At the PET-OMat-S (machine-learned potential) level, HfSi2Ta (R-3m) shows an enthalpy of formation of -0.3 eV/atom. According to DFT (PBE), InO3Sc (R3c) (remark: doubtful: it includes the strain energy of another functional's geometry) has an enthalpy of formation of -2.5 eV/atom. According to DFT (PBEsol), a two-dimensional crystal of Sc2Te3 has an IP of 5.2 eV. At the PBE0@PBE level, ordered Ga0.75Al0.25P0.75As0.25 (Amm2) (-1.2% strain applied along the [100] axis) shows a computed minimum vertical band gap of 2.707 eV. According to DFT (PBEsol), Al3Co2FeNi2 (I4mm) (ε = +1.6% along [100], all other strain components zero) has a net magnetic moment μ of 0.6 μB per atom. At the PET-OMAD-S (machine-learned potential) level, ordered SnSe0.5Te0.5 (R-3m) shows a lowest zone-center optical phonon frequency (negative if imaginary) of 28.78 cm⁻¹. According to DFT (PBE), AlAsINa (Fmmm) (ε_biax = -1% in the (010) plane) has a strain energy of 1.128 meV atom⁻¹ and a ⟨σ∥⟩ (tension positive) of -0.543 GPa. According to WC, O6Pb2SnTi (P4/mmm) has an effective mass of electrons of 0.29 mₑ. At the DFT-LDA level, O2SnSr (P21/m) shows an enthalpy of formation of -2.3 eV/atom. According to r2SCAN meta-GGA, ordered Cd0.25Hg0.5Zn0.25Te (Pmm2) (ε = +2.4% along [001], all other strain components zero) has an average nearest-neighbour interatomic distance of 2.767 angstrom, a shortest Hg nearest-neighbour distance of 2.860 angstrom and a maximum distance from Hg to its first-shell neighbors of 2.864 angstrom. At the r2SCAN meta-GGA level, HfIn2MgO6 (P-3m1) (+0.75% strain applied along the [11-20] axis) (remark: without LO-TO splitting) shows a highest-frequency Γ mode without LO–TO splitting of 686 cm⁻¹. According to SCAN, Hf3ZrO8 (P1) (+1.5% biaxial strain in the (001) plane, other dimensions held) has an effective mass of electrons of 2.18 mₑ. At the DFT (PBE) level, CSi6Sn (R3m) shows a bulk modulus B of 92 GPa. According to r2SCAN+rVV10, HfPtS4 (P2/m) has a computed energy gap of 1.0 eV. At the PET-OMAD-S (machine-learned potential) level, ordered MgZr0.5Ti0.5S3 (R3) (-3% strain applied along the [11-20] axis) shows a strain energy of 4.694 meV atom⁻¹ and a σ_uniaxial (tensile > 0) of -2.523 GPa. At the DFT (PBEsol) level, CaMgSi (P4/nmm) (at the lattice parameters of BaMgSi) (remark: doubtful: the gap is so narrow that the bands may be crossed or inverted) shows a computed minimum vertical band gap of 0.139 eV. As measured, unstrained CaMgSi (Pnma) has a band gap of 0.26 eV (photoemission). At the MACE-MPA-0 (machine-learned potential) level, Al4NPAs2 (Cm) (-3% biaxial strain in the (001) plane) shows a strain energy of 11.88 meV atom⁻¹ and a ⟨σ∥⟩ (tension positive) of -3.443 GPa. At the MACE-MPA-0 (machine-learned potential) level, MoN2Ti (P-3m1) shows a mean atomic volume of 10 Å³/atom. According to DFT (PBE), Ni3Si (Pm-3m) has a lattice constant a of 3.508 angstrom, a crystal density of 7.856 g/cc and an average nearest-neighbour interatomic distance of 2.480 angstrom. In the lab, it shows a = 3.497 Å (L1_2) and a density of 7.91 g/cm³ (X-ray). According to DFT (PBE), O5TaV (C2/m) (ε_biax = +2% in the (001) plane, all other strains zero) has a strain energy of 9.783 meV atom⁻¹ and a ⟨σ∥⟩ (tension positive) of 4.895 GPa. According to DFT (PBEsol), Al2O3 (R-3) (+2% strain applied along the [0001] axis) has a lattice constant a of 4.805 angstrom, a c of 13.71 angstrom, a crystal density of 3.706 g/cc, an average nearest-neighbour interatomic distance of 1.859 angstrom, a shortest O nearest-neighbour distance of 1.841 angstrom and a maximum distance from O to its first-shell neighbors of 2.006 angstrom. In experiments on unstrained Al2O3 (corundum, R-3c), the density is 4 g/cm³ (ruby). According to PBE+U, Mn2FeTa2O8 (C2/c) has a lattice constant a of 19.37 angstrom, a cell parameter along the b axis of 6.139 angstrom, a c of 5.307 angstrom and a lattice angle β of the conventional cell of 90.40 deg. At the r2SCAN meta-GGA level, ordered Ga0.75Al0.25P (P-4m2) shows a mean atomic volume of 20 Å³/atom. According to DFT-LDA, InN2Ti (P4/mmm) has a C13 of 161.1 GPa, a C33 of 310.5 GPa, a C44 of 99.32 GPa, a VRH Poisson's ratio of 0.292, a polycrystalline longitudinal sound velocity of 7.248 km s⁻¹ and a vt (polycrystal) of 3.928 km s⁻¹. According to HSE06@PBE, FK (Fm-3m) has a computed energy gap of 8.4 eV. Experimentally, it has a band gap of 10.8 eV. At the DFT (PBEsol) level, CoFeNiPt (Pmmm) (ε_biax = -2.4% in the (010) plane) shows a mean atomic volume of 12 Å³/atom. At the HSE06@PBE level, a two-dimensional crystal of Cl6LiNb shows a computed energy gap of 3.9 eV. According to DFT (PBEsol), C5GePb5Sn (Cm) (ε_biax = +3% in the (001) plane, all other strains zero) has an average nearest-neighbour interatomic distance of 2.319 angstrom, a shortest Ge nearest-neighbour distance of 2.594 angstrom and a maximum distance from Ge to its first-shell neighbors of 2.674 angstrom. According to DFT (PBEsol), CoPdSi (F-43m) has a lowest zone-center optical phonon frequency (negative if imaginary) of 241.4 cm⁻¹. At the rev-vdW-DF2 level, CuO2Sn (P4mm) shows a N(E) within ~0.2 eV of EF of 0.435 states/eV per atom and an average vF of 3.294 10⁵ m/s. At the DFT (PBEsol) level, In2N4ScY (Pmmm) (+2% strain applied along the [001] axis) shows a mean atomic volume of 13 Å³/atom. At the DFT (PBE) level, Li4Cl3Br (R-3m) shows a computed minimum vertical band gap of 5.032 eV.